Simulation summary

r2SCAN meta-GGA gives Y substituting for Zr in ZrInSb2 (Amm2) (1 in 6) a DOS near E$_{F}$ (about ±0.4 eV) of 0.360 states/eV per atom.
BLYP predicts that the (110) surface of RuIr2NiAl4 (P4mm) (8.4 Å film) has a work function Φ of 4.32 eV.
DFT (PBEsol) predicts that a Pt substitutional on Cu in NiAs-type SnCu (1-in-16 replacement) has a DOS near E$_{F}$ (about ±0.4 eV) of 0.315 states/eV per atom.
HSE06 hybrid DFT gives the (100) surface of Ca2B2SiO7 (P-421m) (7.1 Å film) an average nearest-neighbour interatomic distance of 1.571 Å, a slab thickness between the outermost nuclei of 5.857 Å and a minimum interatomic distance of 1.313 Å.
r2SCAN meta-GGA gives a Rh substitutional on Ga in chalcopyrite CuGaS$_{2}$ (I$\bar{4}$2d) (1-in-8 replacement) (remark: doubtful: two programs disagree under PBEsol) a calculated largest energy gap near the Fermi level of 0.531 eV and a calculated gap between the highest occupied and lowest unoccupied levels of 0.000 eV. As measured, undoped CuGaS2 (I-42d) has a band gap of 2.5 eV (10 K, free-exciton photoluminescence).
r2SCAN meta-GGA predicts that Co substituting for In in chalcopyrite AgInS2 (I-42d) (1 in 8) has a largest single-site spin moment (m$_{max}$) of 2.505 Bohr magnetons.
PET-MAD-S 1.6 (machine-learned potential) predicts that Ge substituting for Al in LaGaAl (P63/mmc) (1 in 8) has a substitution energy of -0.56 eV.
HSE06 hybrid DFT predicts that a neutral Ge vacancy (site 2 of 2) in Ge4HfSnO8 (P2/m) (42-atom cell) has a calculated largest energy gap near the Fermi level of 1.002 eV, a calculated gap between the highest occupied and lowest unoccupied levels of 0.708 eV and a total spin moment per cell of 2 Bohr magnetons.
r2SCAN-L predicts that V$_{3}$WC$_{4}$ (Fmm2) (remark: doubtful: it includes the strain energy of another functional's geometry) has a formation energy from the elements of -0.19 eV atom⁻¹.
DFT (PBEsol) gives a (010) film of FeCoSi (about 7 Å thick) a net magnetic moment μ of 1.01 μ_B/atom.
r2SCAN meta-GGA predicts that a (100)-oriented surface of trirutile Ta$_{2}$VO$_{6}$ (film thickness 9.5 Å) (remark: not the ground state) has an E$_{vac}$ − E$_{CBM}$ of 4.79 eV.
HSE06 hybrid DFT predicts that a Cu substitutional on Au in AuAg$_{2}$ (Immm) (1-in-9 replacement) has a substitution energy of 0.37 eV.
PBEsol+DMFT gives a neutral Ge vacancy (site 1 of 2) in Nb5SnGe2 (Fmmm) (32-atom cell) a maximum dynamically screened moment of a d shell in the paramagnetic state of 0.099 Bohr magnetons and a max. instantaneous d moment of 1.753 Bohr magnetons.
r2SCAN+rVV10 predicts that a neutral Se-on-Mo antisite (site 1 of 3) in WMo3S4Se4 (Pmm2) (24-atom cell) has a calculated largest energy gap near the Fermi level of 0.388 eV and a calculated gap between the highest occupied and lowest unoccupied levels of 0.000 eV.
r2SCAN meta-GGA gives Ir substituting for Fe in Sr3RuFe2O9 (P-3m1) (1 in 6) a lattice constant a of 5.523 Å, a lattice constant c of 6.772 Å, a ⟨d⟩ from the doped site to its 6 NNs of 1.950 Å and a ΔV/V (per-atom volumes) of 1.508 %.
DFT-LDA gives Nb$_{9}$BiS$_{17}$ (R3m) a DOS near E$_{F}$ (about ±0.4 eV) of 0.490 states/eV per atom.